With r2SCAN+D3(BJ), we obtain for S1 Se3 Sn1 Ti1 (P3m1) a V/N of 23.4 Å³/atom.
With SevenNet-0 (machine-learned potential), we obtain for Na (Im-3m) a V/N of 37.2 Å³/atom. As measured, it has a volume of 39.49 Å³/atom (293 K, diffraction).
Calculations on germanium dioxide (Cc) ((001) in-plane biaxial strain of +0.75%) with DFT-PBE yield an average electron effective mass of 0.50 m_0.
With DFT-PBE, we obtain for Co1 Ni1 Pt2 Si4 (Pm) ((001) in-plane biaxial strain of +0.5%) a V/N of 13.7 Å³/atom.
Calculations on ordered MoTe1.75S0.25 (Cm) ((001) in-plane biaxial strain of +3%) with GLLB-SC yield a computed minimum direct band gap of 1.019 eV.
With TPSS, we obtain for MnIrIn2 (Fm-3m) (at 3 GPa) a total magnetic moment per atom of 1.01 μB/atom.
Calculations on Ga3 N6 Sc2 Y1 (P3m1) with PET-MAD-S 1.6 (machine-learned potential) yield an E_form of -1.11 eV per atom.
Calculations on K3 Nb1 O9 Ta2 (P4/mmm) (under +6.75% shear between [100] and [001]) with SevenNet-l3i5 (machine-learned potential) (remark: without LO-TO splitting) yield a highest phonon wavenumber at q = 0 (without LO–TO splitting) of 784 cm^-1.
Calculations on tin antimonide (P4/mmm) with PBE+D3(BJ) (remark: doubtful) yield a ⟨vF⟩ of 11.66 10⁵ m/s.
With DFT-PBE, we obtain for Mg1 Mn1 N3 Zn1 (Cc) ((100) in-plane biaxial strain of -1.2%) a V/N of 11.6 Å³/atom.
With DFT-PBE, we obtain for O5 Sn1 W1 (Pm) (-3.6% [001] uniaxial strain, lateral dimensions fixed) a computed minimum direct band gap of 0.941 eV.
Calculations on lutetium phosphate (P6222) (fixed CePO4 cell) with TPSS yield an average electron effective mass of 0.49 m_0.
Calculations on Pb4 S2 Sn1 Te3 (C2/m) ((001) in-plane biaxial strain of +0.5%) with PET-OMat-S (machine-learned potential) yield a strain energy per atom of 0.373 meV per atom and an average in-plane stress (σxx + σyy)/2 (tensile > 0) of 0.385 GPa.
Calculations on scandium tantalate (Cmmm) with DFT-PBEsol yield a lattice constant a of 6.660 Å, a unit-cell parameter b of 6.852 Å, a c of 3.112 Å, a density of 6.780 g/cc, an average nearest-neighbor distance of 1.997 Å and a d_min(Sc–first shell) of 2.074 Å.
With PET-OMat-S (machine-learned potential), we obtain for Ag3 Cu2 Ga1 Ni2 (Pmmm) ((001) in-plane biaxial strain of -3%) a V/N of 13.8 Å³/atom.
Calculations on Fe1 La2 Rh1 Sc2 (Pnma) with DFT-PBE yield an E_form of -0.24 eV per atom.
Calculations on Co3 Cu1 Ta1 W1 (R3m) ((0001) in-plane biaxial strain of +1%) with EAM (force field) yield a V/N of 13.1 Å³/atom.
With DFT-PBE, we obtain for C1 S1 Ti1 Zn1 (R3m) (remark: doubtful) an average electron effective mass of 1.85 m_0.
Calculations on MnRh6Co (P-6m2) with MACE-MPA-0 (machine-learned potential) yield a K0 of 214 GPa.
With PBE+U, we obtain for Cr2 In2 O7 (R-3m) an E_form of -1.93 eV per atom.
Calculations on InTe (Fm-3m) (at 6 GPa) with DFT-PBE yield a V/N of 27.7 Å³/atom. When InTe (Fm-3m) at ambient pressure is measured, the volume is 29.22 Å³/atom (diffraction).
With vdW-DF-C09, we obtain for In1 O8 Sb1 Si2 (I-4m2) an average electron effective mass of 0.26 m_0.
Calculations on SiNb2N3 (P-3m1) (-3.6% biaxial strain in the (0001) plane, other dimensions held) with DFT-PBEsol yield a DOS near EF (about ±0.4 eV) of 0.287 states/eV per atom.
With DFT-PBEsol, we obtain for ordered Cd0.75Zn0.25S (P-43m) (+1% (001) biaxial strain, out-of-plane dimension fixed) (remark: without LO-TO splitting) a highest phonon wavenumber at q = 0 (without LO–TO splitting) of 289 cm^-1.
Calculations on stannite-type silver zinc tin sulfide (under +5.4% shear between [110] and [001]) with DFT-HSE06 yield a computed minimum direct band gap of 1.194 eV.
With DFT-PBE, we obtain for Ba2 Hf2 O5 S1 (Pmmm) (under an applied pressure of 9 GPa) a V/N of 15.7 Å³/atom.
With DFT (LDA), we obtain for monoclinic nickel diphosphide (C2/c) ((100) in-plane biaxial strain of -0.8%) (remark: doubtful: the gap is so narrow that the bands may be inverted) a direction-averaged hole mass mh (harmonic mean) of 0.102 m_0.
With DFT-PBEsol, we obtain for Co1 Ru1 (P3m1) (+1.6% [0001] uniaxial strain, lateral dimensions fixed) a DOS near EF (about ±0.2 eV) of 1.052 states/eV per atom, a near-EF spin polarization of -11.44 %, a largest atomic spin magnetic moment of 1.455 μ_B and a uniaxial stress (+ tensile, − compressive) of 7.676 GPa.
Calculations on 3R-MoSSe with HSE06@PBE yield a computed minimum direct band gap of 2.227 eV.
With LAK, we obtain for AlB2-type calcium disilicide (P6/mmm) a DOS near EF (about ±0.2 eV) of 0.458 states/eV per atom, a ⟨vF⟩ of 7.223 10⁵ m/s and an energy per atom referenced to the R-3m structure of 145.4 meV per atom.
With DFT-PBEsol, we obtain for Cs2HfCl6 (Fm-3m) (-1.5% biaxial strain in the (110) plane) a computed electronic band gap of 4.09 eV. Measurements on unstrained Cs2HfCl6 (Fm-3m) find an optical gap of 5.6 eV (powder, photoluminescence excitation maximum of the intrinsic 375 nm emission).
Calculations on a 2D sheet of Sb2 Se2 Te1 (biaxial strain ε∥ = +1.5%) with revPBE+SOC (remark: doubtful: it includes the strain energy of another functional's geometry) yield a strain energy per atom of -8.091 meV per atom.